DFT results

formula & space group & case & theory & remark & volume [Å³ per atom] & lab value \\
\hline
Pb2ZrSnO6 & Pm, #6 & - & SevenNet-l3i5 (machine-learned potential) & - & 15 & - \\
CoPd2IrGe8 & C2, #5 & at a pressure of 9 GPa & r2SCAN & - & 15 & - \\
manganese aluminum & Pm-3m, #221 & - & LDA & - & 12 & - \\
L10 NiPt & - & - & PBEsol & - & 13 & - \\
C14H8Se2 & Pbca, #61 & - & HSE06+D3 & - & 12 & volume = 11.95 Å³/atom (293 K, diffraction) \\
Co2Ru4Ni6Cu3 & C2/m, #12 & uniaxial strain ∥ [010]: -1.5% & HSE12 & doubtful & 13 & - \\
Rh3IrAl4 & P4/mmm, #123 & under biaxial strain of -2% in the (110) plane & r2SCAN & - & 13 & - \\
Ta3Nb4C2N5 & R3m, #160 & at a pressure of 8 GPa & MACE-MPA-0 (machine-learned potential) & - & 11 & - \\
Cu3Co & Immm, #71 & - & EAM (force field) & - & 12 & - \\
SnGeSe2 & C2/m, #12 & - & r2SCAN & - & 25 & - \\
Ga4Al3P6As & R3m, #160 & - & PBEsol & - & 21 & - \\
RuRh & P-3m1, #164 & - & r2SCAN & - & 14 & - \\
In3Sb2As & I4/mmm, #139 & - & r2SCAN & - & 27 & - \\
Ti7Te & Fm-3m, #225 & at a pressure of 3 GPa & PBEsol & - & 16 & - \\
PtNi7 & P-6m2, #187 & under biaxial strain of +1.2% in the (0001) plane & MEAM (force field) & - & 12 & - \\
FePdNi & Ama2, #40 & - & EAM (force field) & doubtful: it relaxed to a cell whose proportions differ from the given one's by over 8% & 13 & - \\
C6H14O5 & C2, #5 & at a pressure of 3 GPa & HSE06+D3(BJ) & - & 7 & C6H14O5 (C2) at ambient pressure: volume = 7.92 Å³/atom (296 K, diffraction) \\
Cd2SnGeAs4 & Fmm2 & - & PBEsol & - & 26 & - \\
ZrPdGe & Pnma & - & HISS+SOC & - & 17 & - \\
BaVSbO6 & P312, #149 & - & PET-OMAD-S (machine-learned potential) & - & 15 & - \\
NbMnNi2 & I4/mmm, #139 & ↑↑ spin arrangement & LDA & - & 12 & - \\
Pb3Fe2O4Cl2 & I4/mmm, #139 & - & r2SCAN+rVV10 & - & 16 & - \\
Mo2Ga3Si & Fdd2, #43 & - & PBEsol & - & 17 & - \\
NaCl-type barium monoxide & - & - & HSE06 & - & 21 & - \\
RuCoNi2Si8 & R-3m, #166 & at a pressure of 9 GPa & GFN1-xTB (tight binding) & - & 14 & - \\
MgCd3S3Se & Pmmm & -0.75% biaxial strain in the (100) plane & BEEF-vdW & - & 21 & - \\
LaNiRuSn2 & P4/nmm, #129 & - & r2SCAN & - & 21 & - \\
MgAg2SnS4 & P-42m, #111 & - & HSE06 & - & 24 & - \\
MgBiSeS & R3m, #160 & - & mBEEF & - & 23 & - \\
Ir3Fe & Cmcm, #63 & under biaxial strain of -1% in the (001) plane & PET-OMat-S (machine-learned potential) & - & 14 & - \\
Nb3MoRu2 & P4/mmm, #123 & - & GAM & - & 16 & - \\
W3Ru3AgAl & Pmm2 & - & r2SCAN+SOC & - & 15 & - \\